First-principles data

SnGeSeTe in R3m, (11-20) surface, 4.2 Å film by LDA -> VBM depth below vacuum 4.84 eV
MgGeN2 in P3m1, (11-20) surface, 9.6 Å film by GGA-PBEsol -> VBM depth below vacuum 4.86 eV
lonsdaleite (C) in P63/mmc, (10-11) slab, 16.4 Å film, hydrogen-capped by GGA-PBE -> VBM depth below vacuum 2.96 eV
GaIn4P5(100) surface in Imm2, 4.1 Å film by GGA-PBEsol -> VBM depth below vacuum 5.43 eV
rock-salt ClNa(110) surface in Fm-3m, 4.0 Å film by GGA-PBE -> VBM depth below vacuum 6.55 eV; vs observed: ClNa (Fm-3m): ionisation energy 8.54 eV (photoelectric threshold)
In2SeS in R3m, sheet, 4 layers by LDA (remark: doubtful) -> VBM depth below vacuum 5.56 eV
In3PSb2(010) surface in Imm2, 13.4 Å film by revTPSS -> VBM depth below vacuum 4.58 eV
Al5P4As in I-4, (100) surface, 8.7 Å film by HSE06@PBE -> VBM depth below vacuum 5.65 eV
3R-S2W, sheet, 1 layer by PBE+rVV10L -> VBM depth below vacuum 5.73 eV; vs observed: S2W (R3m): ionisation energy 5.74 eV (film, 1 layer)
hexagonal GaN(10-10) surface, 11.2 Å film by GGA-PBEsol -> VBM depth below vacuum 5.75 eV; vs observed: GaN (P63mc): ionisation energy 7.5 eV (p-type; sum of electron affinity and band gap)
AsBrZn2(11-20) surface in R3m, 8.1 Å film by PBE+D3 -> VBM depth below vacuum 5.23 eV
HgZnF4, (100) film, about 10 Å thick ({110} on the underlying tetragonal axes) by WC -> VBM depth below vacuum 7.72 eV
HgZnTe2 in R3m, (11-20) surface, 4.4 Å film by GGA-PBE -> VBM depth below vacuum 5.09 eV
Bi3SbSe3Te3 in Pm, sheet, 2 layers by r2SCAN+D3(BJ) (remark: doubtful) -> VBM depth below vacuum 5.70 eV
AsF6Na, (001) film, about 8 Å thick (on the ordered crystal's own axes), with Cl for the outermost F by GGA-PBEsol -> VBM depth below vacuum 8.14 eV
HfMgN2(110) surface in I-42d, 8.6 Å film by GGA-PBEsol -> VBM depth below vacuum 4.00 eV
beta-Ga2O3 in C2/m, (100) surface, 6.1 Å film by PBE+D4 -> VBM depth below vacuum 7.05 eV
orthorhombic AgInS2(010) surface, 12.3 Å film by WC -> VBM depth below vacuum 5.83 eV
AlN4Sc3(010) surface in C2/m, 6.2 Å film by GGA-PBEsol -> VBM depth below vacuum 3.55 eV
AsIn2Sb(11-20) surface in R3m, 11.2 Å film by PBE+D3(BJ) -> VBM depth below vacuum 4.58 eV
Ca2F6Pb(10-10) surface in P-3m1, 13.7 Å film by GGA-PBEsol -> VBM depth below vacuum 6.59 eV
AgCl, (001) film, about 11 Å thick, with Cu for the outermost Ag by r²SCAN -> VBM depth below vacuum 5.37 eV
Ge5STe4 in Cm, (010) surface, 8.3 Å film by LDA -> VBM depth below vacuum 5.04 eV
Rh2S3(0001) surface in R-3c, 5.3 Å film by HSEsol (remark: doubtful: the step to a band edge, which was taken from another method's bands, may not hold here) -> VBM depth below vacuum 5.61 eV
W2MoS4Se2 in Cm, sheet, 1 layer by PBE+D3(BJ) (remark: doubtful) -> VBM depth below vacuum 5.81 eV
CdS in P63/mmc, (10-10) surface, 9.9 Å film by GGA-PBE -> VBM depth below vacuum 5.69 eV; vs observed: CdS (phase not stated): ionisation energy 7.26 eV (photothreshold)
GaInTe2 in P63mc, sheet, 3 layers by r2SCAN+D3(BJ)-ATM (remark: doubtful) -> VBM depth below vacuum 4.89 eV
GeSSe in P3m1, sheet, 2 layers by HSE06+D3(BJ) (remark: doubtful: the step to a band edge, which was taken from another method's bands, may not hold here) -> VBM depth below vacuum 5.93 eV
Cl3CsSr(110) surface in Cmcm, 12.4 Å film by PBE+D3 -> VBM depth below vacuum 6.46 eV
AlAs, (110) film, about 8 Å thick, with N for the outermost As by r²SCAN -> VBM depth below vacuum 4.87 eV
GeO4Sn(001) surface in P21/c, 5.1 Å film by GGA-PBE -> VBM depth below vacuum 7.37 eV
HfZrO4 in P21/m, (010) surface, 7.1 Å film by GGA-PBEsol -> VBM depth below vacuum 5.85 eV